First-principles data

compound & space group & case & method & result & experiment \\
\hline
monoclinic ordered GeS$_{0.2}$Te$_{0.8}$ & Cm & (010) surface plane, 6.1 Å thick film & DFT-LDA & ionization potential 4.93 eV & - \\
orthorhombic ordered Ge$_{0.25}$Si$_{0.75}$ & Pmc2$_{1}$ & (010) surface plane, 13.4 Å layer with hydrogen surface passivation & DFT-LDA & ionization potential 4.49 eV & - \\
RuB2 & Pmmn & neutral O interstitial, 24-atom cell, B-rich & DFT (PBEsol) & E$_{form}$ 1.16 eV & - \\
cubic ordered Zn$_{0.5}$Cd$_{0.5}$Ni$_{2}$O$_{4}$ & F-43m & - & PET-OMat-S (machine-learned potential) & largest normal-mode wavenumber at the simulation cell's Brillouin-zone center 642.1 cm^-1 & - \\
GaTlSSe & - & neutral Tl-on-Ga antisite defect in a sheet, 36-atom simulation cell, with respect to the elemental phases & PET-MAD-S 1.6 (machine-learned potential) & E$_{form}$ -0.03 eV & - \\
rhombohedral ordered Cd$_{0.5}$Mg$_{0.5}$S$_{0.5}$Se$_{0.5}$ & R3m & - & DFT (PBE) & volume 26.3 Å3/atom & - \\
hexagonal Ti & P6/mmm & (10-10) surface plane, 14.5 Å thick film & DFT (PBEsol) & density of states within about 0.2 eV of the Fermi energy 1.229 states/eV per atom & - \\
Sc2InGa3N6 & Pm & Al substituting for Ga (site 3 of 3), 1 in 6 & DFT (PBEsol) & lattice parameter along the a axis 5.353 Å; lattice parameter b 3.103 Å; cell length c 7.562 Å; average bond length at the dopant site (6 nearest neighbors) 2.105 Å; change in cell volume per atom -0.906 % & - \\
orthorhombic MnNbP & Pnma & (010) surface plane, 5.4 Å thick film & DFT (PBE) & magnetic moment 0.82 μB per atom & - \\
MgAl2H8 & P-3m1 & sheet, 1 layer & r²SCAN+D3(BJ) & out-of-plane distance between the outermost atoms 6.739 Å; lattice parameter along the a axis 5.187 Å & - \\
fcc Pd & - & - & DFT (PBE) & lattice parameter along the a axis 3.944 Å; theoretical density 11.52 g/cm^3; average distance from each atom to its closest neighbor 2.789 Å; closest atom–atom distance 2.789 Å & a = 3.89 Å (face-centred cubic, 293.15 K, time-of-flight neutron powder diffraction), density = 12.02 g/cm³ (at STP) \\
monoclinic ordered In$_{0.5}$Ga$_{1.5}$O$_{3}$ & Cm & neutral In-on-Ga antisite defect (site 2 of 3), supercell of 30 atoms & RPBE & calculated maximum gap around the Fermi energy 2.015 eV; calculated E$_{LUMO}$ − E$_{HOMO}$ 2.015 eV & In0.5Ga1.5O3 (alloy): band gap = 4.55 eV (film) \\
cubic ordered Cd$_{0.75}$Zn$_{0.25}$Se & P-43m & Zn-site Ga, 1-in-4 replacement & DFT (PBE) & substitutional energy 0.81 eV & - \\
hexagonal AlW$_{2}$N & P6$_{3}$/mmc & neutral W vacancy, supercell of 32 atoms & DFT (PBEsol) & mean radial displacement of the defect's first coordination shell (positive outward) 0.050 Å; maximum host-atom displacement Δr$_{max}$ 0.100 Å & - \\
trigonal MoNbN$_{2}$ & P3m1 & - & DFT (PBE) & density of states within about 0.2 eV of the Fermi energy 0.335 states/eV per atom; polycrystalline shear modulus in the Voigt-Reuss-Hill approximation 213.6 GPa; Young's modulus (Voigt–Reuss–Hill average) 526.4 GPa; stiffness matrix element C11 567.2 GPa; stiffness matrix element C12 185.3 GPa; stiffness matrix element C13 186.3 GPa & - \\
monoclinic ordered Ge$_{0.5}$Si$_{2}$Sn$_{0.5}$C$_{2}$ & Cm & Si-site P (site 1 of 4), 1-in-12 replacement & DFT (r2SCAN) & lattice parameter along the a axis 11.32 Å; lattice parameter b 3.193 Å; cell length c 8.374 Å; average bond length at the dopant site (3 nearest neighbors) 1.848 Å; change in cell volume per atom -0.467 % & - \\